DFT results

1. VCuSSe (space group Pmm2), (001) plane strained biaxially by +0.5%: DFT (PBEsol) atomic volume 19.6 A^3/atom
2. ordered In<sub>0.5</sub>Ga<sub>0.5</sub>Te (space group R3m): r2SCAN+D3(BJ) atomic volume 33.1 A^3/atom
3. In<sub>2</sub>Zn<sub>2</sub>CdO<sub>6</sub> (space group R3m): SevenNet-0 (machine-learned potential) atomic volume 14.0 A^3/atom
4. La<sub>8</sub>N<sub>4</sub>S<sub>3</sub>Se<sub>3</sub> (space group Pm): DFT (PBEsol) atomic volume 24.4 A^3/atom
5. GeSi<sub>2</sub>O<sub>6</sub> (space group C222), (001) plane strained biaxially by +0.5%: rigid-ion Morse (force field) atomic volume 14.9 A^3/atom
6. CoLiF<sub>4</sub> (space group I4<sub>1</sub>/amd): DFT (PBE) atomic volume 12.9 A^3/atom; vs lab value: CoLiF4 (P21/c): volume 10.61 Å³/atom (diffraction)
7. GaIn<sub>3</sub>NSb<sub>3</sub> (space group Pmm2): PET-OMAD-S (machine-learned potential) atomic volume 27.2 A^3/atom
8. IrRu<sub>2</sub>MoO<sub>8</sub> (space group Imm2), 10 GPa: DFT (r2SCAN) atomic volume 10.4 A^3/atom